indium selenide InSe2 in C2/m, monoclinic; r2SCAN+rVV10; G 15 GPa; elastic modulus (E) 39 GPa
rubidium gadolinium lutetium oxide Rb3GdLu2O6 in P63/mcm, hexagonal; DFT (r2SCAN) (remark: the magnetic order is undecided); maximum local moment m_max 6.86 μ_B; volume magnetization μ_0M 0.41 T; E(lowest non-FM order) − E(FM) 0.0 meV per magnetic atom
cesium titanium telluride Cs2TiTe3 in Cmcm, orthorhombic; r2SCAN+rVV10; average volume per atom 41.6 Å3/atom
Cs2RbYH6 in Fm-3m; DFT (r2SCAN); net spin moment 0.00 μ_B/atom
KSc2Zr2C3F2 in R-3m, rhombohedral; r2SCAN+rVV10; mass density 4.64 g/cm3; ΔE vs. competing phases 27 meV/atom; cohesive energy 6.39 eV/atom; total DOS at the Fermi energy 0.13 per eV per atom
Ba4Mg4SbAs3F4 in P4mm, tetragonal; hybrid DFT (HSE06); computed band gap E_g 2.02 eV
zirconium copper arsenide ZrCu2As2 in P-3m1, trigonal; DFT (r2SCAN); average volume per atom 17.1 Å3/atom
Ba2La7As3S6 in I4/mmm, tetragonal, (001) slab; DFT (r2SCAN); surface energy σ 0.32 J/m²
potassium yttrium oxide KYO2 in R-3m, rhombohedral; r2SCAN+rVV10; formation enthalpy -3.07 eV/atom
Nd5NSe4 in P-1, (103) surface; DFT (r2SCAN) (remark: on (103), with the saddle 0.24 eV below the gas); dissociative adsorption barrier of gas-phase NH3 (r2SCAN) 0.00 eV
Hf32CuC28S8 in P-3m1, trigonal, (0001) slab; DFT (r2SCAN); F adsorption energy (r2SCAN) 1.04 eV
LiNbO2 in P63/mmc; hybrid DFT (HSE06); computed smallest valence-to-conduction band separation at the same k-point 2.41 eV; computed SOC-corrected band gap 2.34 eV
zirconium osmium telluride Zr5OsTe3 in C2/m, monoclinic; DFT (r2SCAN); formation enthalpy -0.76 eV/atom
KCu2AsSe4 in I-42m, tetragonal; r2SCAN+rVV10, with faces that a learned potential relaxed and DFT didn't; nanoparticle formation energy ΔE_f at a size of 5 nm, using slab models relaxed only with a machine-learned interatomic potential -0.318 eV/atom
tin iridium telluride SnIrTe in P21/c, monoclinic, neutral Sn vacancy; r2SCAN+rVV10; total magnetic moment change ΔM upon vacancy formation 0.00 μ_B
Ti7V2Sn2C8 in P-3m1; DFT (r2SCAN); mass density 5.77 g/cm3; ΔE vs. competing phases 48 meV/atom; cohesive energy 6.55 eV/atom; total DOS at the Fermi energy 0.31 per eV per atom
magnesium zinc oxide Mg2ZnO3 in Cmcm, orthorhombic; DFT (r2SCAN); formation enthalpy -2.52 eV/atom
Sr2Si5N8 in Cc, monoclinic; DFT (r2SCAN); average volume per atom 12.5 Å3/atom
Ba2PbTiO6 in Fm-3m, neutral O vacancy, O-rich; DFT (r2SCAN); formation energy 2.10 eV
indium chromium oxide In2Cr3O12 in R-3, rhombohedral, (01-12) slab, spin-paired calculation; DFT (r2SCAN); ionization potential 8.26 eV
Hg4ZnTe5 in R3m; r2SCAN+rVV10; mass density 7.49 g/cm3; ΔE vs. competing phases 14 meV/atom; cohesive energy 1.94 eV/atom
titanium molybdenum nitride Ti7MoN8 in P-43m, cubic; DFT (r2SCAN); formation enthalpy -1.74 eV/atom
cadmium monosulfide (CdS) in C2/m, monoclinic; r2SCAN+rVV10; average volume per atom 27.3 Å3/atom [measured: CdS (F-43m): volume = 24.81 Å³/atom (diffraction)]
LuCuS2 in Pnma; hybrid DFT (HSE06); computed smallest valence-to-conduction band separation at the same k-point 2.83 eV; mass density 6.24 g/cm3; ΔE vs. competing phases -16 meV/atom